Simulation summary

We ran hybrid DFT (HSE06) on a two-dimensional structure of Sb₂Te₃ and found that its calculated largest spacing between adjacent energy levels near the Fermi level is 0.998 eV and its calculated occupied-unoccupied gap is 0.998 eV.
We ran HSE06@PBE on a Sb-for-S substitution in demicheleite-(Cl) (BiSCl) (site fraction 1/8) and found that its calculated largest spacing between adjacent energy levels near the Fermi level is 1.054 eV, its calculated occupied-unoccupied gap is 0.491 eV, its net magnetic moment of the simulation cell (spin only) is 0.999 μ_B and its largest on-site spin moment is 0.152 μ_B. In the lab, undoped BiSCl (SbSI type, Pnma) shows a band gap of 1.89 eV.
When a Sb-for-Sn substitution in SnCdO₃ (C2/m) (25% Sb doping) is calculated with DFT-PBEsol, the calculated largest spacing between adjacent energy levels near the Fermi level is 0.512 eV and the calculated occupied-unoccupied gap is 0.000 eV. Measurements on undoped SnCdO3 (Pnma) find an optical gap of 3.0 eV (at an unstated temperature).
When ZrSiC₂ (R3m) (with +3.6% equibiaxial strain parallel to (0001) in the ordered crystal's frame) is calculated with HSE06@PBE, the calculated largest spacing between adjacent energy levels near the Fermi level is 2.001 eV and the calculated occupied-unoccupied gap is 2.001 eV.